According to PET-OMat-S (machine-learned potential), In2ScKBr6 (R3, No. 146) (under 3 GPa pressure) has a volume of 31.1 Å³ per atom.
At the SevenNet-0 (machine-learned potential) level, Co2CuAl3 (P3m1) shows a lowest optical phonon at the zone centre (negative if imaginary) of 50.61 cm⁻¹.
At the DFT (LDA) level, AlIn4P2Sb3 (C2, No. 5) (remark: doubtful: it includes the strain energy of another functional's geometry) shows an energy of formation of -0.15 eV per atom.
At the DFT-r2SCAN level, In7Te10 (R32) (at 1.5 GPa) shows a lattice constant a of 14.83 Å, a lattice constant c of 18.89 Å, a density of 5.758 g/cm³, a mean distance to the nearest neighbour of 2.771 Å, a shortest distance from Te to its first shell of neighbours of 2.732 Å and a longest distance from Te to its first shell of neighbours of 2.860 Å. Experiment gives In7Te10 (R32) at ambient pressure a = 14.873, c = 18.91 Å (diffraction).
At the DFT-r2SCAN level, LuScNb2Si2 (Ima2) shows a lattice constant a of 7.532 Å, a lattice constant b of 8.173 Å, a lattice constant c of 14.89 Å, a density of 6.695 g/cm³ and a mean distance to the nearest neighbour of 2.763 Å.
According to DFT-PBEsol, GaMg2 (P-62c, No. 190) has a volume of 19.7 Å³ per atom. When it is measured, the volume is 20.15 Å³/atom (diffraction).
At the DFT-HSE06 level, Ga5N3As2 (C2, No. 5) shows a calculated band gap of 1.49 eV.
According to LMBJ, KSbSeTe (R3m, No. 160) has a calculated smallest direct gap of 1.724 eV.
According to EV93, GaAuSTe (Cc, No. 9) has a hole mass (harmonic mean over directions) of 0.672 m_e.
According to PET-OMat-S (machine-learned potential), NiTi3Te6 (R-3, No. 148) has a bulk modulus of 52 GPa.
According to DFT-PBEsol, CuCdAlSe3 (Cm) has an energy of formation of -0.57 eV per atom.
At the DFT-r2SCAN level, RuNiSrGe2 (I-4m2, No. 119) shows a lattice constant a of 4.081 Å, a lattice constant c of 11.16 Å, a density of 7.014 g/cm³, a mean distance to the nearest neighbour of 2.574 Å, a shortest distance from Sr to its first shell of neighbours of 3.264 Å and a longest distance from Sr to its first shell of neighbours of 3.458 Å.
At the DFT-HSE06 level, In4CdLi3La4Mg4 (P-43m, No. 215) shows a calculated band gap of 0.00 eV.
According to DFT-HSE06, ScLuLa2O6 (P-6m2, No. 187) has an energy of formation of -3.38 eV per atom.
According to PET-OMat-S (machine-learned potential), AlNaS2 (R-3m, No. 166) has a lowest optical phonon at the zone centre (negative if imaginary) of -111.3 cm⁻¹.
According to DFT-PBEsol, Sn2Fe3 (R-3m, No. 166) (-1.5% biaxial strain parallel to (0001)) has a density of states within about 0.2 eV of the Fermi level of 0.590 states/eV per atom, a spin polarisation near the Fermi level of 7.66 %, a largest spin moment on one atom of 2.031 μB, an energy relative to the unstrained cell of 7.229 meV/atom and a mean in-plane stress, positive in tension of -4.969 GPa. When unstrained Sn2Fe3 (R-3m) is measured, the ordered moment is 2.1 μB (single crystal, for Fe, 5 K, saturation magnetization per Fe).